At the DFT-PBE level, the (110) surface of FeW3 (Fm-3m, #225) (8.7 Å slab) shows a net spin moment of 0.46 μ_B/atom.
At the DFT-PBEsol level, the (001) surface of Co (cobalt) (Fm-3m, #225) (10.4 Å slab) shows a net spin moment of 1.68 μ_B/atom.
According to r2SCAN+rVV10, GeCrTe3 (R-3) has a net spin moment of 0.60 μ_B/atom. In experiments on it, the saturation moment per atom is 0.6 μB (layered van der Waals honeycomb, single crystal, 2 K, isothermal magnetization).
At the DFT (LDA) level, CuInSnO4 (Imma, #74) shows a net spin moment of 0.00 μ_B/atom.
At the DFT-r2SCAN level, the (110) surface of Fe3CoB2 (Fmm2) (5.4 Å film) shows a net spin moment of 1.48 μ_B/atom.
At the DFT-PBEsol level, Mn2CoNi (P4/mmm, #123) shows a net spin moment of 2.18 μ_B/atom.
At the DFT-PBE level, a (111)-cut slab of NiSi2 (nickel disilicide) (roughly 9 Å in thickness, outermost Si sites occupied by V) shows a net spin moment of 0.29 μ_B/atom.
At the rev-vdW-DF2 level, a 2D sheet of Ni2SbPS6 (P31m, #157) (layer count 1) shows a net spin moment of 0.20 μ_B/atom.
According to DFT (LDA), C14 Laves phase TiFe2 has a net spin moment of 0.28 μ_B/atom.
At the DFT (LDA) level, the (101) surface of CuAl2-type iron distannide (8.1 Å slab) (remark: not the ground state) shows a net spin moment of 0.56 μ_B/atom.
According to DFT-PBEsol, the (110) surface of inverse Heusler Mn2RuSi (4.1 Å slab) has a net spin moment of 2.03 μ_B/atom.
According to DFT-PBE, a (010)-cut slab of Fe2Co (~8 Å thick ({110} of the parent cubic lattice), outermost Fe replaced by Ru) has a net spin moment of 1.39 μ_B/atom.